Calculated properties

Sb4S3Se3 (P21/m) (under biaxial strain of -0.5% in the (001) plane) was studied in DFT (LDA), where its calculated band gap Eg equals 0.7 eV. In experiments on Sb4S3Se3 (alloy, Pnma), the band gap is 1.33 eV (nanostructure, optical absorption).